Calculations on a neutral O vacancy in NaNiO₆I (space group #149) (27-atom cell) with PBEsol yield a calculated max. energy gap near E_F of 0.434 eV and a calculated HOMO-LUMO gap of 0.434 eV.
Calculations on Hg substituting for In in LiInPb2O6 (space group R3) (1 in 4) with HSE06 yield a calculated max. energy gap near E_F of 0.629 eV, a calculated HOMO-LUMO gap of 0.499 eV, a total spin magnetic moment of the cell of 1 μB and a maximum local spin moment of 0.150 μB.
With MS-B86bl, we obtain for a Ta atom occupying a Sn lattice site (3-fold site) in tritin tetroxide (space group #14) (1 in 12) a calculated max. energy gap near E_F of 0.982 eV and a calculated HOMO-LUMO gap of 0.693 eV. When Sn3O4 (P21/c) is measured, the band gap is 2.46 eV (powder, nanostructure, UV-vis diffuse reflectance).
With CAM-B3LYP+SOC, we obtain for CsIrS₂ (space group #194) a calculated max. energy gap near E_F of 5.149 eV and a calculated HOMO-LUMO gap of 5.149 eV.
With SOGGA, we obtain for HfSiO4 (space group I41/amd) a calculated max. energy gap near E_F of 5.398 eV and a calculated HOMO-LUMO gap of 5.398 eV. Experimentally, HfSiO4 (amorphous) has a band gap of 6.0 eV.
Calculations on mercury (space group #194) with B3LYP (remark: doubtful) yield a calculated max. energy gap near E_F of 3.319 eV and a calculated HOMO-LUMO gap of 3.319 eV. Experimentally, Hg (solid) has a band gap of 0 eV (a metal, no gap).
With HSE06, we obtain for a Bi atom occupying a Te lattice site (site 4 of 8) in Mg₃Cd₅Te₈ (space group #6) (1 in 16) a calculated max. energy gap near E_F of 0.951 eV, a calculated HOMO-LUMO gap of 0.000 eV, a total spin magnetic moment of the cell of 1 μB and a maximum local spin moment of 0.320 μB.
With rVV10, we obtain for MoI3 (space group Pmmn) a calculated max. energy gap near E_F of 1.177 eV and a calculated HOMO-LUMO gap of 1.177 eV.